Computed values

Within PET-OMat-S (machine-learned potential), Hf3Si2 (P4/mbm, #127) (-0.5% biaxial strain in the (001) plane) (remark: without LO-TO splitting) is found to have a maximum zone-center phonon frequency (no LO-TO splitting) of 413 cm-1.
RbCO3 (R-3c, #167) (on the lattice of CsCO3) was studied in HSE06, where its lowest zone-center optical phonon frequency (negative if imaginary) equals 44.53 cm-1.
Within PET-MAD-S 1.6 (machine-learned potential), MgIrZn2 (I4/mmm, #139) is found to have an elastic constant C44 of 86.11 GPa, a νH of 0.296, an aggregate compressional wave velocity VP of 4.496 km s⁻¹, a polycrystalline shear wave velocity of 2.421 km s⁻¹ and an elastic Debye temperature θD of 331.6 K.
Within PBEsol+SOC, Co2AlNi2 (C2/m, #12) is found to have a magnetic moment of 0.63 μ_B/atom.
CaSc3 (P-6m2, #187) was studied in r²SCAN, where its ρλ figure of merit for basal-plane transport equals 22.17 10⁻¹⁶ Ω m² and its ρ0 × λ (∥ c) equals 34.50 10⁻¹⁶ Ω m².
Within PET-OMAD-S (machine-learned potential), Mg3ZnSe4 (R-3m, #166) is found to have a bulk modulus B of 66 GPa.
Hf3Sb (Pm-3n) (on the lattice of Ti3Sb) was studied in HSE06, where its density of states within about 0.2 eV of the Fermi energy equals 0.780 states/eV per atom.
Pb5ZnS3Se3 (R3) was studied in PBEsol, where its atomic volume equals 31.2 A^3/atom.
Sc6Sn2C (P-3m1, #164) (on the lattice of Sc6Sn2O) was studied in PBEsol, where its density of states within about 0.2 eV of the Fermi energy equals 1.206 states/eV per atom.
NbCuNi6 (Cmmm, #65) (-2% biaxial strain in the (001) plane) was studied in PET-OMAD-S (machine-learned potential), where its lowest zone-center optical phonon frequency (negative if imaginary) equals 119.7 cm-1.
Within PBEsol, ZrMo3CN3 (P3m1, #156) (on the lattice of TiMo3CN3) is found to have a calculated energy band gap of 0.00 eV.
Within PBEsol, Na2AgCl3 (Immm, #71) is found to have an arithmetic mean of the Voigt and Reuss shear moduli of 12.79 GPa, a Young's modulus (Voigt–Reuss–Hill average) of 34.01 GPa, a νH of 0.330, an aggregate compressional wave velocity VP of 3.856 km s⁻¹ and a polycrystalline shear wave velocity of 1.945 km s⁻¹.
LiCa4Al3N6 (Im-3m, #229) was studied in HSE06, where its lowest zone-center optical phonon frequency (negative if imaginary) equals -142.2 cm-1.
Cr2Rh (Fd-3m, #227) was studied in r²SCAN, where its calculated energy band gap equals 0.00 eV.
Ba2ScAsO6 (Fm-3m, #225) was studied in MS2 (remark: doubtful), where its hole effective mass (harmonic mean over directions) equals 1.282 m0.
Within r²SCAN, TiGa2Al3 (P-4m2) is found to have a calculated energy band gap of 0.00 eV.
Ga2Al3N5 (R3m, #160) (at 2 GPa) was studied in mTASK, where its calculated direct band gap equals 4.136 eV. Experimentally, Ga2Al3N5 (alloy, P63mc) has a band gap of 5.0 eV (film, 10 K, band-edge photoluminescence peak).
Within r2SCAN+SOC, Cd4HgSSe4 (R3m, #160) is found to have an atomic volume of 28.2 A^3/atom.
Sc4O4I3Br (Cm, #8) was studied in r2SCAN+D3(BJ) (remark: doubtful: the cell and its end members may not have kept one structure), where its energy relative to the composition-weighted average of ScOI and ScOBr in their C2/m forms equals -6.062 meV per atom.
Within HSE06, Ag2CdSiS2Te2 (Fmm2, #42) is found to have a volumetric mass density of 5.208 g/cm^3, a nearest-neighbor distance averaged over all atoms of 2.412 Å, a lattice parameter a of 8.241 Å, a lattice constant b of 8.655 Å, a c of 12.08 Å and an average distance d_avg from Ag to the 4 nearest atoms of 2.685 Å.
Within r2SCAN+D3(BJ), In2Ga4Te3SSe2 (Cm, #8) is found to have a hole effective mass (harmonic mean over directions) of 0.762 m0, an ω_max(Γ) of the simulation cell of 299.3 cm-1 and an energy relative to the composition-weighted average of InGa2Te2Se and InGa2S2Se in their Cm forms of 17.29 meV per atom.
Al5As3Bi2 (R3m) was studied in PBE0, where its calculated direct band gap equals 1.159 eV.
Lu2OSeF2 (R-3m, #166) was studied in HSE06 (remark: without LO-TO splitting), where its maximum zone-center phonon frequency (no LO-TO splitting) equals 547 cm-1.
Within PBEsol, BaEu4Li (P4/mmm, #123) (remark: without LO-TO splitting) is found to have a maximum zone-center phonon frequency (no LO-TO splitting) of 254 cm-1.
Within PBEsol, PtAgCu2 (I4/mmm, #139) is found to have a ΔEf of -0.04 eV atom⁻¹.
ScHfN2 (P6_3/mmc, #194) was studied in HSE06 (remark: without LO-TO splitting), where its maximum zone-center phonon frequency (no LO-TO splitting) equals 630 cm-1.
AlZrZn2 (P4/mmm, #123) was studied in r2SCAN+SOC, where its density of states within about 0.2 eV of the Fermi energy equals 0.440 states/eV per atom and its average electron speed at the Fermi level equals 6.180 10⁵ m/s.
W2MoSi (Ama2, #40) was studied in optB88-vdW, where its atomic volume equals 15.1 A^3/atom.
Ag2ZnGeS2Te2 (Fmm2, #42) was studied in PBEsol, where its bulk modulus B equals 57 GPa.
Within LDA, K5AuI4 (I4/mmm, #139) is found to have a bulk modulus B of 17 GPa.
Within PBEsol, Nb5VC6 (P-3m1, #164) is found to have a ΔEf of -0.59 eV atom⁻¹.
Within PET-OMat-S (machine-learned potential), zinc-blende GaSb (F-43m) (-1% biaxial strain in the (001) plane) (remark: without LO-TO splitting) is found to have a maximum zone-center phonon frequency (no LO-TO splitting) of 216 cm-1. In experiments on unstrained GaSb (zinc blende, F-43m), the highest zone-centre phonon is 225.6 cm⁻¹ (Raman scattering).